Computed values

According to HSE06 hybrid DFT, Nd3GaO6 (Cmc21) has a volume of 14.9 Å³ per atom. In experiments on it, the volume is 14.77 Å³/atom (diffraction).